First-principles data

- ZnAl₂O₄ [#139]: SCAN electronic density of states near the Fermi level (within about 0.2 eV) 0.084 states/eV per atom
- NiAs-type NiS: revPBE electronic density of states near the Fermi level (within about 0.2 eV) 0.695 states/eV per atom, ⟨vF⟩ 3.184 10⁵ m/s
- Ta₂SiGe [#47]: DFT-LDA electronic density of states near the Fermi level (within about 0.2 eV) 0.428 states/eV per atom
- hcp Sc [#194]: GGA-PBEsol electronic density of states near the Fermi level (within about 0.2 eV) 2.018 states/eV per atom, ⟨vF⟩ 2.287 10⁵ m/s
- SrPb [#63], under uniaxial strain of +2% in the [100] direction: LAK electronic density of states near the Fermi level (within about 0.2 eV) 0.385 states/eV per atom, ⟨vF⟩ 4.491 10⁵ m/s
- CaCu5-type LaCo₅, under uniaxial strain of -1% in the [11̄00] direction: GGA-PBEsol electronic density of states near the Fermi level (within about 0.2 eV) 1.558 states/eV per atom, spin polarization near EF -79.20 %, maximum local spin moment 1.488 Bohr magnetons, energy relative to the unstrained structure 0.393 meV atom⁻¹, σ_uniaxial (tensile > 0) -0.996 GPa; vs lab value: unstrained LaCo5 (P6/mmm): ordered moment = 1.76 μB (for Co, 293 K, time-of-flight neutron powder diffraction)
- B2 RhAl [Pm-3m]: r2SCAN meta-GGA electronic density of states near the Fermi level (within about 0.2 eV) 0.242 states/eV per atom, ⟨vF⟩ 6.126 10⁵ m/s, melting point 2688 K; vs lab value: melting point = 2333 K (phase-diagram study by thermal analysis)
- RuCoAl₂ [#225], under uniaxial strain of -0.8% in the [111] direction: GGA-PBE electronic density of states near the Fermi level (within about 0.2 eV) 0.514 states/eV per atom, ⟨vF⟩ 4.684 10⁵ m/s, energy relative to the unstrained structure 0.778 meV atom⁻¹, σ_uniaxial (tensile > 0) -2.510 GPa
- IrCo2Pt [I-4m2], +0.5% biaxial strain in the (100) plane: GGA-PBEsol electronic density of states near the Fermi level (within about 0.2 eV) 1.505 states/eV per atom, ⟨vF⟩ 2.727 10⁵ m/s, spin polarization near EF -3.75 %, maximum local spin moment 1.412 Bohr magnetons, energy relative to the unstrained structure 0.698 meV atom⁻¹, average of the two in-plane principal stresses (tension taken as positive) 1.807 GPa
- L12 Pt₃In [#221]: r2SCAN meta-GGA electronic density of states near the Fermi level (within about 0.2 eV) 0.739 states/eV per atom, ⟨vF⟩ 4.093 10⁵ m/s
- TiAlO₃ [#161]: GGA-PBEsol electronic density of states near the Fermi level (within about 0.2 eV) 0.499 states/eV per atom, spin polarization near EF 99.57 %, maximum local spin moment 0.876 Bohr magnetons
- full-Heusler TiAlRu₂: GGA-PBEsol electronic density of states near the Fermi level (within about 0.2 eV) 0.878 states/eV per atom, ⟨vF⟩ 3.385 10⁵ m/s, G_VRH 100.7 GPa, aggregate Young's modulus Y (VRH) 263.5 GPa, c11 360.2 GPa, c12 163.2 GPa
- D023 TiAl₃: LDA (VWN) electronic density of states near the Fermi level (within about 0.2 eV) 0.352 states/eV per atom
- Sn7Ge [P-43m], +1.5% biaxial strain in the (110) plane, other dimensions held: r2SCAN meta-GGA electronic density of states near the Fermi level (within about 0.2 eV) 0.068 states/eV per atom
- PbCdTe₂ [#123]: GGA-PBEsol (remark: doubtful) electronic density of states near the Fermi level (within about 0.2 eV) 0.235 states/eV per atom
- NiCu₃ [#139]: GGA-PBE electronic density of states near the Fermi level (within about 0.2 eV) 0.470 states/eV per atom, ⟨vF⟩ 5.399 10⁵ m/s
- WMoN₂ [#164]: GGA-PBEsol electronic density of states near the Fermi level (within about 0.2 eV) 0.454 states/eV per atom, ⟨vF⟩ 7.157 10⁵ m/s
- double perovskite Sr₂CuWO₆: WC (remark: doubtful) electronic density of states near the Fermi level (within about 0.2 eV) 0.359 states/eV per atom
- MgAl₃ [#65], (001) biaxial strain, ε = -1.5%: GGA-PBEsol electronic density of states near the Fermi level (within about 0.2 eV) 0.378 states/eV per atom, average of the two in-plane principal stresses (tension taken as positive) -2.034 GPa
- Si5CGe4 [R3m], +1% biaxial strain in the (0001) plane: GFN1-xTB (tight binding) electronic density of states near the Fermi level (within about 0.2 eV) 0.057 states/eV per atom, energy relative to the unstrained structure 2.436 meV atom⁻¹, average of the two in-plane principal stresses (tension taken as positive) 1.915 GPa
- TiOBr, two-dimensional (2D) nanosheet: DFT-LDA electronic density of states near the Fermi level (within about 0.2 eV) 0.578 states/eV per atom
- FeTi₂P₂Cl₂ [#8]: vdW-DF-cx+U (remark: doubtful: the average over energy may be far from the value at the Fermi level itself, and can even change the other way) electronic density of states near the Fermi level (within about 0.2 eV) 0.611 states/eV per atom
- VWN₂ [#44], under uniaxial strain of -2% in the [100] direction: r2SCAN meta-GGA electronic density of states near the Fermi level (within about 0.2 eV) 0.495 states/eV per atom, ⟨vF⟩ 4.156 10⁵ m/s, energy relative to the unstrained structure 7.942 meV atom⁻¹, σ_uniaxial (tensile > 0) -13.56 GPa
- Pb₄C₃Ge [#115]: PBE+D3(BJ) (remark: doubtful) electronic density of states near the Fermi level (within about 0.2 eV) 0.168 states/eV per atom
- HfTi₃Si₄ [#6], (001) biaxial strain, ε = +2%: r2SCAN meta-GGA electronic density of states near the Fermi level (within about 0.2 eV) 0.270 states/eV per atom
- PbSrRu₂O₆ [#44]: GGA-PBEsol electronic density of states near the Fermi level (within about 0.2 eV) 0.574 states/eV per atom, spin polarization near EF -15.88 %, maximum local spin moment 1.074 Bohr magnetons
- CoNiSi₂ [#25]: r2SCAN meta-GGA electronic density of states near the Fermi level (within about 0.2 eV) 0.244 states/eV per atom, ⟨vF⟩ 5.180 10⁵ m/s, spin polarization near EF -30.19 %, maximum local spin moment 0.555 Bohr magnetons
- CoNiAl₂ [#123]: rSCAN electronic density of states near the Fermi level (within about 0.2 eV) 0.499 states/eV per atom, ⟨vF⟩ 4.114 10⁵ m/s
- NaCl-type AgF, (110) biaxial strain, ε = +1%: r2SCAN meta-GGA (remark: doubtful) electronic density of states near the Fermi level (within about 0.2 eV) 0.093 states/eV per atom
- LaGa₂ [#191], lattice fixed to that of SrGa₂: revPBE electronic density of states near the Fermi level (within about 0.2 eV) 0.575 states/eV per atom, ⟨vF⟩ 4.780 10⁵ m/s
- WMoS₆ [#99]: GGA-PBEsol (remark: doubtful) electronic density of states near the Fermi level (within about 0.2 eV) 0.259 states/eV per atom
- fluorite-type CoSi₂, (111) biaxial strain, ε = -1%: GGA-PBEsol electronic density of states near the Fermi level (within about 0.2 eV) 0.335 states/eV per atom, ⟨vF⟩ 7.593 10⁵ m/s, energy relative to the unstrained structure 2.942 meV atom⁻¹, average of the two in-plane principal stresses (tension taken as positive) -3.696 GPa